Computed values

Calculations on ordered Fe7Al0.5Ga0.5 (No. 65) with GAM yield a net moment of 2.2 μB/atom.

Calculations on Ni5PtPdCo2 (No. 1) with HSE06 yield a net moment of 1.0 μB/atom.

Calculations on VNbI6 (No. 162) (+0.75% uniaxial strain along [11-20]) with r2SCAN+D3(BJ) yield a net moment of 0.2 μB/atom.

Calculations on AlPd3Mn2 (No. 99) (spins alternating (001) planes) with PBEsol yield a net moment of 0.0 μB/atom.

Calculations on CrCaO2 (No. 123) (on the lattice of CaCuO2) with LDA yield a net moment of 0.5 μB/atom.

Calculations on Ni3Pd2PtCo4 (No. 99) (at 10 GPa) with PBEsol yield a net moment of 1.0 μB/atom.

Calculations on TiCaF5 (No. 71) with r2SCAN (remark: not the ground state) yield a net moment of 0.0 μB/atom.

With HSE06, we obtain for BiRuNaSbO6 (No. 146) (+2.4% biaxial strain in the (0001) plane) a net moment of 0.1 μB/atom.

Calculations on UGe2 (No. 65) with TASK yield a net moment of 0.7 μB/atom. Measurements on it find a saturation moment per atom of 0.4667 μB (orthorhombic, ferromagnetic).

With WC, we obtain for ordered Mo0.5W0.5Al3 (No. 12) a net moment of 0.0 μB/atom.

Calculations on UFeS3 (Cmcm) with LDA yield a net moment of 0.4 μB/atom.

With vdW-DF-cx, we obtain for MnS2 (No. 42) a net moment of 0.3 μB/atom.